Computed values

B6 Ba7 Ge1 O18 [R-3]
functional: r2SCAN
highest phonon frequency ω_max: 1342 cm^-1
highest LO phonon frequency at Γ: 1342 cm^-1
average phonon frequency: 451 cm^-1
T_D derived from the average phonon frequency: 866 K
maximum phonon gap: 186 cm^-1
zero-point energy: 83.9 meV per atom

barium dodecahydro-closo-dodecaborate [P31c]
functional: r2SCAN
highest phonon frequency ω_max: 2594 cm^-1
average phonon frequency: 1014 cm^-1
T_D derived from the average phonon frequency: 1945 K
maximum phonon gap: 1438 cm^-1
zero-point energy: 188.5 meV per atom
specific isochoric heat capacity c_v at T = 298 K: 0.789 J/g·K

K2(HCO3)F·H2O [P2_1/m]
functional: r2SCAN
highest phonon frequency ω_max: 3523 cm^-1
highest LO phonon frequency at Γ: 3523 cm^-1
average phonon frequency: 762 cm^-1
T_D derived from the average phonon frequency: 1462 K
maximum phonon gap: 1165 cm^-1
zero-point energy: 141.7 meV per atom

Ag1 Ge1 O6 Te1 [C2/c]
functional: r2SCAN
highest phonon frequency ω_max: 722 cm^-1
highest LO phonon frequency at Γ: 721 cm^-1
average phonon frequency: 393 cm^-1
T_D derived from the average phonon frequency: 753 K
maximum phonon gap: 54 cm^-1
zero-point energy: 73.0 meV per atom

Cu1 Mg2 O8 V2 [P2_1/c]
functional: r2SCAN
highest phonon frequency ω_max: 973 cm^-1
highest LO phonon frequency at Γ: 973 cm^-1
average phonon frequency: 405 cm^-1
T_D derived from the average phonon frequency: 778 K
maximum phonon gap: 130 cm^-1
zero-point energy: 75.4 meV per atom

Ba1 Cl1 O3 V1 [Pnma]
functional: r2SCAN
highest phonon frequency ω_max: 1013 cm^-1
highest LO phonon frequency at Γ: 1013 cm^-1
average phonon frequency: 322 cm^-1
T_D derived from the average phonon frequency: 617 K
maximum phonon gap: 193 cm^-1
zero-point energy: 59.8 meV per atom

Ge1 In4 S4 [Pa-3]
functional: r2SCAN
highest phonon frequency ω_max: 330 cm^-1
highest LO phonon frequency at Γ: 330 cm^-1
average phonon frequency: 179 cm^-1
T_D derived from the average phonon frequency: 343 K
maximum phonon gap: 49 cm^-1
zero-point energy: 33.3 meV per atom

Cl7 Cs1 Ti2 [P2_1/m]
functional: r2SCAN+U+rVV10
highest phonon frequency ω_max: 431 cm^-1
highest LO phonon frequency at Γ: 431 cm^-1
average phonon frequency: 175 cm^-1
T_D derived from the average phonon frequency: 336 K
maximum phonon gap: 20 cm^-1
zero-point energy: 32.5 meV per atom

Br6 Fe1 Ir1 [P-31c]
functional: r2SCAN+U+rVV10
highest phonon frequency ω_max: 238 cm^-1
average phonon frequency: 139 cm^-1
T_D derived from the average phonon frequency: 266 K
maximum phonon gap: 27 cm^-1
zero-point energy: 25.8 meV per atom
specific isochoric heat capacity c_v at T = 298 K: 0.262 J/g·K

1:2 ordered perovskite barium zinc tantalate
functional: r2SCAN
highest phonon frequency ω_max: 823 cm^-1
highest LO phonon frequency at Γ: 813 cm^-1
average phonon frequency: 296 cm^-1
T_D derived from the average phonon frequency: 568 K
maximum phonon gap: 62 cm^-1
zero-point energy: 55.1 meV per atom
experimental value: Debye temperature = 339 K (polycrystal, calorimetric, T^3 fit of the heat capacity)

scheelite hafnium germanate
functional: r2SCAN
highest phonon frequency ω_max: 838 cm^-1
highest LO phonon frequency at Γ: 830 cm^-1
average phonon frequency: 412 cm^-1
T_D derived from the average phonon frequency: 791 K
maximum phonon gap: 11 cm^-1
zero-point energy: 76.7 meV per atom

Ca1 F1 Se2 Y1 [P4/nmm]
functional: r2SCAN
remark: may be too low, without LO-TO splitting
highest phonon frequency ω_max: 343 cm^-1

CsAg(NO3)2 [C2/m]
functional: r2SCAN
highest phonon frequency ω_max: 1516 cm^-1
highest LO phonon frequency at Γ: 1516 cm^-1
average phonon frequency: 473 cm^-1
T_D derived from the average phonon frequency: 908 K
maximum phonon gap: 480 cm^-1
zero-point energy: 88.0 meV per atom

Cd4 Te5 Zn1 [R3m]
functional: r2SCAN+rVV10
highest phonon frequency ω_max: 189 cm^-1
highest LO phonon frequency at Γ: 189 cm^-1
average phonon frequency: 105 cm^-1
T_D derived from the average phonon frequency: 202 K
maximum phonon gap: 0 cm^-1
zero-point energy: 19.6 meV per atom

O8 P2 Sn1 Sr1 [C2/c]
functional: r2SCAN
highest phonon frequency ω_max: 1212 cm^-1
highest LO phonon frequency at Γ: 1212 cm^-1
average phonon frequency: 480 cm^-1
T_D derived from the average phonon frequency: 920 K
maximum phonon gap: 249 cm^-1
zero-point energy: 89.2 meV per atom

Bi1 Fe1 Se1 [Pbca]
functional: r2SCAN
highest phonon frequency ω_max: 203 cm^-1
average phonon frequency: 123 cm^-1
T_D derived from the average phonon frequency: 236 K
maximum phonon gap: 19 cm^-1
zero-point energy: 22.9 meV per atom
specific isochoric heat capacity c_v at T = 298 K: 0.210 J/g·K

Al1 Au1 Ti1 [F-43m]
functional: r2SCAN
highest phonon frequency ω_max: 334 cm^-1
average phonon frequency: 208 cm^-1
T_D derived from the average phonon frequency: 399 K
maximum phonon gap: 47 cm^-1
zero-point energy: 38.7 meV per atom
specific isochoric heat capacity c_v at T = 298 K: 0.250 J/g·K

GeI2 [P63mc]
functional: r2SCAN+rVV10
highest phonon frequency ω_max: 188 cm^-1
average phonon frequency: 81 cm^-1
T_D derived from the average phonon frequency: 156 K
maximum phonon gap: 0 cm^-1
zero-point energy: 15.1 meV per atom
specific isochoric heat capacity c_v at T = 298 K: 0.226 J/g·K

Ba2 Cu1 O6 U1 [I4/m]
functional: r2SCAN
highest phonon frequency ω_max: 729 cm^-1
average phonon frequency: 262 cm^-1
T_D derived from the average phonon frequency: 502 K
maximum phonon gap: 12 cm^-1
zero-point energy: 48.6 meV per atom
specific isochoric heat capacity c_v at T = 298 K: 0.315 J/g·K

calcium iridate [P6_322]
functional: r2SCAN
remark: has imaginary modes; may be too low, without LO-TO splitting
highest phonon frequency ω_max: 653 cm^-1

Au2 Ba1 S4 Sn1 [I222]
functional: r2SCAN+rVV10
highest phonon frequency ω_max: 354 cm^-1
highest LO phonon frequency at Γ: 354 cm^-1
average phonon frequency: 167 cm^-1
T_D derived from the average phonon frequency: 320 K
maximum phonon gap: 76 cm^-1
zero-point energy: 31.0 meV per atom

tetragonal copper manganese arsenide
functional: r2SCAN
highest phonon frequency ω_max: 247 cm^-1
average phonon frequency: 141 cm^-1
T_D derived from the average phonon frequency: 271 K
maximum phonon gap: 12 cm^-1
zero-point energy: 26.2 meV per atom
specific isochoric heat capacity c_v at T = 298 K: 0.371 J/g·K
experimental value: MnCuAs (orthorhombic TiNiSi-type, Pnma): Debye temperature = 274 K (single crystal, calorimetric, low-temperature heat capacity fit)

sodium hexatitanate [C2/m]
functional: r2SCAN
highest phonon frequency ω_max: 1003 cm^-1
highest LO phonon frequency at Γ: 1002 cm^-1
average phonon frequency: 369 cm^-1
T_D derived from the average phonon frequency: 709 K
maximum phonon gap: 0 cm^-1
zero-point energy: 68.7 meV per atom

L12 Cu3Ag
functional: r2SCAN
highest phonon frequency ω_max: 237 cm^-1
average phonon frequency: 147 cm^-1
T_D derived from the average phonon frequency: 282 K
maximum phonon gap: 0 cm^-1
zero-point energy: 27.3 meV per atom
specific isochoric heat capacity c_v at T = 298 K: 0.319 J/g·K

Bi1 O1 S2 Y1 [P4/nmm]
functional: r2SCAN+rVV10
highest phonon frequency ω_max: 594 cm^-1
highest LO phonon frequency at Γ: 575 cm^-1
average phonon frequency: 214 cm^-1
T_D derived from the average phonon frequency: 411 K
maximum phonon gap: 26 cm^-1
zero-point energy: 39.8 meV per atom

Ba1 O4 Tb2 [Pnma]
functional: r2SCAN
highest phonon frequency ω_max: 579 cm^-1
highest LO phonon frequency at Γ: 579 cm^-1
average phonon frequency: 262 cm^-1
T_D derived from the average phonon frequency: 503 K
maximum phonon gap: 22 cm^-1
zero-point energy: 48.7 meV per atom

Ge1 O8 Sr1 V2 [C2/c]
functional: r2SCAN
highest phonon frequency ω_max: 1021 cm^-1
highest LO phonon frequency at Γ: 1021 cm^-1
average phonon frequency: 407 cm^-1
T_D derived from the average phonon frequency: 781 K
maximum phonon gap: 147 cm^-1
zero-point energy: 75.7 meV per atom

CuPt-ordered InGaP2 [R3m]
functional: r2SCAN
highest phonon frequency ω_max: 380 cm^-1
highest LO phonon frequency at Γ: 380 cm^-1
average phonon frequency: 225 cm^-1
T_D derived from the average phonon frequency: 431 K
maximum phonon gap: 77 cm^-1
zero-point energy: 41.8 meV per atom
experimental value: Ga0.5In0.5P (R3m): zone-centre LO phonon = 380 cm⁻¹ (film, GaP-like LO mode, spontaneously ordered alloy, approximate, Raman scattering)

Ca3NbN3 [Cmcm]
functional: r2SCAN
highest phonon frequency ω_max: 773 cm^-1
average phonon frequency: 298 cm^-1
T_D derived from the average phonon frequency: 572 K
maximum phonon gap: 136 cm^-1
zero-point energy: 55.5 meV per atom
specific isochoric heat capacity c_v at T = 298 K: 0.565 J/g·K

Cr5 Rb1 S8 [C2/m]
functional: r2SCAN
highest phonon frequency ω_max: 388 cm^-1
highest LO phonon frequency at Γ: 383 cm^-1
average phonon frequency: 239 cm^-1
T_D derived from the average phonon frequency: 458 K
maximum phonon gap: 0 cm^-1
zero-point energy: 44.4 meV per atom

Ba1 Gd2 O7 Sc2 [P4_2/mnm]
functional: r2SCAN
highest phonon frequency ω_max: 717 cm^-1
average phonon frequency: 302 cm^-1
T_D derived from the average phonon frequency: 579 K
maximum phonon gap: 63 cm^-1
zero-point energy: 56.1 meV per atom
specific isochoric heat capacity c_v at T = 298 K: 0.375 J/g·K

Ba6SrZr(BO3)6 [R-3]
functional: r2SCAN
highest phonon frequency ω_max: 1347 cm^-1
highest LO phonon frequency at Γ: 1347 cm^-1
average phonon frequency: 446 cm^-1
T_D derived from the average phonon frequency: 856 K
maximum phonon gap: 190 cm^-1
zero-point energy: 83.0 meV per atom